ordered Ga0.5Al0.5N [Pmn21, #31], (100) slab, slab thickness = 9.4 Å; HSE06@PBE; calculated E_gap: 3.75 eV
hafnium(IV) oxide [P21212, #18]; HSEsol; calculated minimum direct band gap: 5.312 eV [measured: HfO2 (monoclinic, P21/c): smallest direct gap = 5.61 eV (powder, 300 K, diffuse reflectance)]
Bi2TiMoO8 [C2, #5], V_Bi^0 (site 2 of 2), 24-site supercell, all Δμ = 0 relative to the elemental phases; DFT (PBE); defect formation enthalpy ΔH_f: 6.24 eV
C14 SrMg2 [P63/mmc, #194], (10-10) slab, slab thickness = 5.6 Å; DFT (PBE); mean density of states in a window of roughly ±0.2 eV centred on E_F: 0.851 states/eV per atom
VSnS4 [C2/m, #12]; DFT-LDA; mean density of states in a window of roughly ±0.2 eV centred on E_F: 0.500 states/eV per atom; spin polarization around the Fermi energy: 49.81 %; largest atomic spin magnetic moment: 0.856 μB
CaF2-type platinum dialuminide, (111) slab, slab thickness = 17.0 Å; DFT (PBEsol); average nearest-neighbour interatomic distance: 2.526 angstrom; geometric slab thickness excluding atomic radii: 14.80 angstrom; shortest interatomic distance: 2.487 angstrom
Mg [Fm-3m], (311) surface, 6.8 Å film; PBEsol+D3(BJ); mean density of states in a window of roughly ±0.2 eV centred on E_F: 0.525 states/eV per atom
MgCdZn4O6 [Cm], neutral Zn vacancy (site 1 of 4), 36-atom cell; r2SCAN meta-GGA; total magnetization of the cell: 1.995 μB; largest atomic spin magnetic moment: 0.281 μB
ordered MnS0.5Se0.5 [P3m1, #156], (11-20) slab, slab thickness = 4.0 Å; vdW-DF2 (remark: not the ground state); valence band maximum below the vacuum level: 4.96 eV
ZrWAl6 [C2/m, #12], H_i^0, in-plane biaxial strain of +1%, (001)-oriented ({101} in the tetragonal setting), supercell size 24 atoms, elemental reference states; DFT (PBEsol); defect formation enthalpy ΔH_f: 0.32 eV
RuGe [Pm-3m], (110) surface, 12.9 Å film; DFT (PBE); surface energy per unit area: 1.29 J/m2
SnSi2CGe2 [Imm2, #44], (100) slab, slab thickness = 7.5 Å; DFT (PBEsol) (remark: doubtful); mean density of states in a window of roughly ±0.2 eV centred on E_F: 0.225 states/eV per atom